## hexagonal vanadium monocarbide (VC) (space group P6_3/mmc)
BLYP results
N(E) within ~0.2 eV of EF: 0.718 states/eV per atom
mean Fermi speed: 3.502 10⁵ m/s

## IrCoAl2 (space group P4/mmm), +2% uniaxial strain along [110]
LDA results
N(E) within ~0.2 eV of EF: 0.385 states/eV per atom
mean Fermi speed: 3.318 10⁵ m/s
highest spin magnetic moment among all atomic sites: 0.000 Bohr magnetons

## TaFePb2Si2 (space group C2/m)
PBEsol results
N(E) within ~0.2 eV of EF: 0.594 states/eV per atom
spin polarization near EF: -25.14 %
highest spin magnetic moment among all atomic sites: 2.433 Bohr magnetons

## trigonal TaWSSe3 (space group P3m1), under biaxial strain of -3.6% in the (11-20) plane
rev-vdW-DF2 results
N(E) within ~0.2 eV of EF: 0.418 states/eV per atom
E(ε) − E(0): 20.43 meV atom⁻¹
average of the two in-plane principal stresses (tension taken as positive): -4.612 GPa

## cubic CoCu2 (space group Fm-3m)
PBEsol results
remark: doubtful: the average over energy may be far from the value at the Fermi level itself, and can even change the other way
N(E) within ~0.2 eV of EF: 1.802 states/eV per atom

## tetragonal IrCu2 (space group I4/mmm), (110) biaxial strain, ε∥ = -1.5%, ε⊥ = 0
PBE results
N(E) within ~0.2 eV of EF: 0.867 states/eV per atom
mean Fermi speed: 3.834 10⁵ m/s

## orthorhombic Pd3Ru2PtSi3 (space group Amm2), under biaxial strain of +1% in the (001) plane
PBE results
N(E) within ~0.2 eV of EF: 0.570 states/eV per atom
E(ε) − E(0): 1.539 meV atom⁻¹
average of the two in-plane principal stresses (tension taken as positive): 1.739 GPa

## tetragonal PbMoO2S (space group P4/mmm)
PBE results
N(E) within ~0.2 eV of EF: 0.538 states/eV per atom

## CaCu5-type LaCo5 (space group P6/mmm)
r2SCAN results
N(E) within ~0.2 eV of EF: 1.333 states/eV per atom
spin polarization near EF: -77.95 %
highest spin magnetic moment among all atomic sites: 1.754 Bohr magnetons
experiment: ordered moment = 1.76 μB (for Co, 293 K, time-of-flight neutron powder diffraction)

## cubic Ag2NiSn (space group Fm-3m), under an applied pressure of 3 GPa
PBE results
N(E) within ~0.2 eV of EF: 0.472 states/eV per atom
mean Fermi speed: 6.911 10⁵ m/s

## orthorhombic germanium carbide (GeC) (space group Imm2)
vdW-DF-cx results
N(E) within ~0.2 eV of EF: 0.058 states/eV per atom

## HfZrCrN3 (space group Imm2)
PBE results
remark: doubtful
N(E) within ~0.2 eV of EF: 0.426 states/eV per atom